- Sr2CrNbO6 [Fm-3m], spins alternating (111) planes: HSE theoretical electronic band gap 3.89 eV; vs lab value: Sr2CrNbO6 (Fm-3m): band gap = 2.36 eV (diffuse reflectance)
- GdSn$_{3}$ intermetallic [P4/mmm], -0.5% uniaxial deformation along [110]: GGA-PBEsol theoretical electronic band gap 0.00 eV
- copper gallium oxide [Pna2$_{1}$], -2.4% uniaxial deformation along [001]: HSE theoretical electronic band gap 1.34 eV; vs lab value: CuGaO2 (Pna21): optical gap = 1.47 eV (at an unstated temperature, by diffuse reflectance, on a powder)
- PtPdV6Si4 [Pm]: HSE theoretical electronic band gap 0.00 eV
- Sr2Pd3ZnGe4 [P-4m2], -1% uniaxial strain along [001]: HSE theoretical electronic band gap 0.00 eV
- AgMnTe$_{2}$ (silver manganese telluride) [R3m]: LDA (remark: not the ground state) theoretical electronic band gap 0.00 eV
- C$_{26}$H$_{10}$F$_{4}$S$_{4}$ [P2$_{1}$/c], P = 1 GPa: RS-DDH theoretical electronic band gap 3.23 eV
- Sb$_{7}$O$_{5}$F$_{11}$ [C2]: vdW-DF2 theoretical electronic band gap 3.65 eV
- lead tetrafluoride [C2/c]: r²SCAN+D3(BJ) theoretical electronic band gap 1.54 eV
- KCaNb$_{2}$O$_{6}$ (potassium calcium niobium oxide) [Cmmm]: LDA theoretical electronic band gap 0.00 eV
- OsMn$_{2}$Al$_{3}$ intermetallic [P4/mmm]: GGA-PBEsol theoretical electronic band gap 0.00 eV
- ordered HgSe$_{0.375}$Te$_{0.625}$ [P3m1]: r²SCAN theoretical electronic band gap 0.00 eV
- LiF$_{2}$H [R$\bar{3}$m], +3% (11$\bar{2}$0) biaxial strain: HSEsol theoretical electronic band gap 10.15 eV
- TlCdCrBr$_{6}$ (thallium cadmium chromium bromide) [P312]: GGA-PBEsol theoretical electronic band gap 1.32 eV
- PtPdHgIn intermetallic [Pmmm], P = 12 GPa: WC theoretical electronic band gap 0.00 eV
- PuRuB$_{4}$ (plutonium ruthenium boride) [Cmmm]: LDA (remark: not the ground state) theoretical electronic band gap 0.00 eV
- β-indium monoselenide [P6$_{3}$/mmc], -2% uniaxial deformation along [0001]: evGW@r²SCAN theoretical electronic band gap 1.33 eV; vs lab value: InSe (P63/mmc): band gap = 1.34 eV (as the energy of the lowest free exciton, at 17 K, by optical absorption, on a single crystal)
- Li$_{6}$LaSc intermetallic [P4/mmm]: r²SCAN theoretical electronic band gap 0.00 eV
- La$_{2}$Pt$_{8}$NiPd intermetallic [P6/mmm], -2% (10$\bar{1}$0) biaxial strain: HSE theoretical electronic band gap 0.00 eV
- cubic GeTe [Fm-3m]: GGA-PBEsol theoretical electronic band gap 0.19 eV; vs lab value: GeTe (amorphous): optical gap = 0.5 eV (300 K, photon energy where absorption coefficient is 100 cm-1, optical absorption)
- Pb3SnSe2Te2 [P4/mmm], +1.5% uniaxial strain along [110], other dimensions held: GGA-PBEsol theoretical electronic band gap 0.00 eV
- C$_{14}$H$_{6}$Br$_{2}$O$_{2}$ [P$\bar{1}$], P = 6 GPa: GW (G0W0 from PBEsol) theoretical electronic band gap 2.24 eV
- Cd$_{3}$SnTe$_{4}$ (cadmium tin telluride) [Pm$\bar{3}$m]: GGA-PBEsol theoretical electronic band gap 0.00 eV
- ordered Cd$_{0.25}$Mg$_{0.5}$Zn$_{0.25}$S [P3m1]: HSE theoretical electronic band gap 3.03 eV
- BeSc$_{2}$SiN$_{4}$ [I$\bar{4}$2m], at the lattice parameters of BeAl$_{2}$SiN$_{4}$: HSE theoretical electronic band gap 2.03 eV
- C$_{10}$H$_{16}$N$_{2}$O$_{2}$ [P$\bar{1}$], P = 0.5 GPa: HSE06+D3(BJ) theoretical electronic band gap 4.17 eV
- LaAlS$_{3}$ (lanthanum aluminum sulfide) [R$\bar{3}$c], -1.5% uniaxial deformation along [1$\bar{1}$00]: r²SCAN theoretical electronic band gap 1.77 eV
- barium metaniobate [Pmma], +1.6% (010) biaxial strain: HSE theoretical electronic band gap 3.19 eV; vs lab value: unstrained BaNb2O6 (C2221): band gap = 3.84 eV (powder, diffuse reflectance)
- Zr$_{4}$Co$_{2}$NiZn intermetallic [R$\bar{3}$m]: mBEEF theoretical electronic band gap 0.00 eV
- ordered Cd$_{0.4}$Zn$_{0.6}$Se$_{0.6}$Te$_{0.4}$ [R3m], P = 2 GPa: HSE theoretical electronic band gap 0.91 eV
- Ti2SnPtS8 [P2/m], on the lattice of Ti2SnPtSe8: HSE06+D3(BJ) theoretical electronic band gap 0.51 eV
- 1T-MoS2 [P-3m1], at 2 GPa: r²SCAN+rVV10 theoretical electronic band gap 0.00 eV